Computed values

When a freestanding sheet of lead selenide (in-plane εxx = εyy = +2.4%) is calculated with optB88-vdW, the electron affinity is 3.45 eV.
When tetragonal GaIn2PAs2 (P-4m2) (under biaxial strain of -1% in the (001) plane) is calculated with PBEsol, the volume is 25.1 Å³/atom.
We ran PBE+U on monoclinic manganese palladium oxide (Mn4PdO5) (P2/m) and found that its volume is 12.8 Å³/atom.
When GaAlSb2 (R3m) (+1.5% biaxial strain in the (0001) plane, other dimensions held) is calculated with PBE+D3, the energy relative to the unstrained cell is 5.051 meV/atom and the mean in-plane stress, positive in tension is 1.753 GPa.
When orthorhombic tantalum pentoxide (Cmmm) (under biaxial strain of +1% in the (100) plane) is calculated with HSE06@PBE, the calculated smallest direct gap is 4.467 eV. Measurements on unstrained Ta2O5 (Amm2) find a band gap of 4.0 eV (powder, diffuse reflectance).
We ran r2SCAN+D3(BJ) on cubic NaK2AsCl6 (Fm-3m) and found that its hole mass (harmonic mean over directions) is 2.221 m_e.
We ran PBE on magnesite (magnesium carbonate) (under biaxial strain of +3% in the (11-20) plane) and found that its energy relative to the unstrained cell is 9.888 meV/atom and its mean in-plane stress, positive in tension is 5.486 GPa.
When tetragonal ordered W0.75Mo0.25S3 (P4) is calculated with PBEsol, the calculated smallest direct gap is 0.934 eV.
When MoVS4 (P-6m2) is calculated with PBE+D3(BJ), the energy of formation is -1.01 eV/atom.
When orthorhombic TaMo3 intermetallic (Cmmm) is calculated with PET-OMAD-S (machine-learned potential), the energy of formation is -0.05 eV/atom.
When SrNi3In3 (Pmmn) is calculated with PBE, the volume is 19.6 Å³/atom.
When trigonal ordered GaTe0.5Se0.5 (P-3m1) (-3.6% axial strain along [0001] at fixed cross-section) is calculated with HSE06, the calculated band gap is 0.83 eV. In the lab, GaTe0.5Se0.5 (alloy, monoclinic, C2/m) shows a band gap of 1.8 eV (nanostructure, photoluminescence).
When SrAu5 (P6/mmm) (-0.75% uniaxial strain along [0001]) is calculated with PET-OMat-S (machine-learned potential) (remark: without LO-TO splitting), the top optical phonon is 158 cm-1.
We ran WC on orthorhombic Ir2RuCuAl8 intermetallic (Cmmm) and found that its density of states within about 0.4 eV of the Fermi level is 0.424 states/eV per atom.
We ran PBE on Ag3Ni3Sn2 (Pmm2) and found that its density of states within about 0.2 eV of the Fermi level is 0.661 states/eV per atom.
We ran PET-OMat-S (machine-learned potential) on monoclinic iron nickel boride (FeNiB2) (P2_1/m) (uniaxial strain ∥ [001]: +1.6%) and found that its energy relative to the unstrained cell is 1.486 meV/atom and its uniaxial stress, positive in tension is 3.756 GPa.
We ran PBE on tetragonal thallium aluminum hydride (TlAlH4) (I4/mcm) ((001)-plane biaxial strain: +4.5%, cell clamped out of plane) and found that its mean electron mass is 0.31 m_e.
We ran LDA on delta-AuSn (P63/mmc) and found that its volume is 21.9 Å³/atom. When AuSn (P63/mmc) is measured, the volume is 22.35 Å³/atom (diffraction).
We ran PBE+U on monoclinic lanthanum manganese niobium oxide (LaMn2NbO6) (Pc) and found that its energy of formation is -2.86 eV/atom.
We ran PBEsol on orthorhombic iron digermanide (Fmmm) (under biaxial strain of +1% in the (110) plane) and found that its calculated band gap is 0.00 eV. In experiments on unstrained FeGe2 (I4/mcm), the band gap is 0 eV (metallic, no gap).
When FeCoPtNi (Pmmm) is calculated with PBE, the lattice constant a is 3.644 Å, the lattice constant b is 3.662 Å, the lattice constant c is 3.735 Å, the density is 12.28 g/cm³, the mean distance to the nearest neighbour is 2.583 Å and the shortest distance from Ni to its first shell of neighbours is 2.583 Å.
We ran PBE on HfTiV2Si4 (Pmmm) and found that its density of states within about 0.2 eV of the Fermi level is 0.574 states/eV per atom.
When monoclinic zinc metastannate (C2/m) (uniaxial strain ∥ [010]: +2.4%) is calculated with r²SCAN, the volume is 12.3 Å³/atom.
When rhombohedral ordered Cd3Sb1.5As0.5 (R-3m) is calculated with MACE-MPA-0 (machine-learned potential), the volume is 30.7 Å³/atom.
We ran PET-OMat-S (machine-learned potential) on Ag2CuSn (P21/m) and found that its bulk modulus is 83 GPa.
We ran HSE06@PBE on monoclinic magnesium zinc cadmium oxide (Mg3Zn2CdO6) (Pm) (uniaxial strain ∥ [010]: -1.6%) and found that its calculated smallest direct gap is 2.760 eV.
When a freestanding sheet of carbon (uniaxial ΔL/L0 = +1% along the in-plane direction orthogonal to a shortest lattice vector) is calculated with PBEsol (remark: doubtful), the work function is 4.35 eV.
When tetragonal NaGdGa6 intermetallic (P4/mmm) (under biaxial strain of -3% in the (110) plane) is calculated with PW91, the density of states within about 0.2 eV of the Fermi level is 0.481 states/eV per atom, the spin polarisation near the Fermi level is -7.73 % and the largest spin moment on one atom is 6.973 μB.
When orthorhombic FeCo6 intermetallic (Cmcm) is calculated with LDA, the density of states within about 0.4 eV of the Fermi level is 1.307 states/eV per atom, the spin polarisation near the Fermi level is -39.51 % and the largest spin moment on one atom is 2.314 μB.
When YAlN2 (P3m1) is calculated with optB88-vdW, the calculated band gap is 2.02 eV.
We ran PBE on tetragonal SiZrO4 (I-4m2) (under biaxial strain of -2.4% in the (001) plane) and found that its lowest optical phonon at the zone centre (negative if imaginary) is 183.3 cm⁻¹.
When monoclinic gallium scandium aluminum nitride (GaSc2AlN4) (P2/m) is calculated with PBE (remark: doubtful), the static permittivity is 41.8.